First-principles data

[r²SCAN] NiFe3B2 (#63), -1% (001) biaxial strain: calculated band-gap energy = 0.00 eV
[PBEsol] Al8C4S3O (#160), (0001) plane strained biaxially by +1.5%, remaining dimensions unchanged: avg. NN distance rNN = 2.007 Å, minimum distance from Al to its nearest neighbors = 1.890 Å, longest Al bond length in the first coordination shell = 2.022 Å
[PBEsol] Al9Co2Eu (#191), under 5 GPa pressure: max. atomic spin moment ms = 6.724 Bohr magnetons
[LDA] TaTiSi2 (#71), +3% (010) biaxial strain: DOS within ~0.2 eV of EF = 0.592 states/eV per atom, ⟨vF⟩ = 5.149 10⁵ m/s
[PBEsol] MnFe4B2P (I4/mcm), -3% biaxial strain in the (100) plane: lattice parameter c = 9.806 Å, density ρ = 7.638 g/cm^3, avg. NN distance rNN = 2.037 Å, minimum distance from Mn to its nearest neighbors = 2.094 Å, longest Mn bond length in the first coordination shell = 2.222 Å, ε⊥ (normal to the (100) plane) = 3.166 %
[PBEsol] MoV2NbO6 (#146) (remark: doubtful): cell volume per atom = 10.3 Å3/atom
[SevenNet-0 (machine-learned potential)] alpha-Ti (P63/mmc): frequency of the lowest Γ-point optical mode (negative values denote imaginary frequencies) = 58.16 cm⁻¹
[PET-MAD-S 1.6 (machine-learned potential)] ordered Si0.5Ge0.5 (#51), uniaxial strain ∥ [001]: -2.4%: frequency of the lowest Γ-point optical mode (negative values denote imaginary frequencies) = 108.8 cm⁻¹
[PBE] vacancy-ordered double perovskite cesium tin(IV) chloride (#225), +2% (001) biaxial strain: cell volume per atom = 35.1 Å3/atom [expt.: unstrained Cs2SnCl6 (Fm-3m): volume = 30.97 Å³/atom (diffraction)]
[EAM (force field)] Fe2Co5Ni3 (P3m1): bulk elastic modulus = 167 GPa
[PBEsol] Al2GaN3 (#156), uniaxial strain ∥ [0001]: +2%: strain energy = 5.179 meV per atom, applied uniaxial stress (σ > 0 for tension) = 7.801 GPa
[Stillinger-Weber (force field)] ZnCd3Te2Se2 (#35), uniaxial strain ∥ [010]: +1.5%: strain energy = 1.333 meV per atom, applied uniaxial stress (σ > 0 for tension) = 0.959 GPa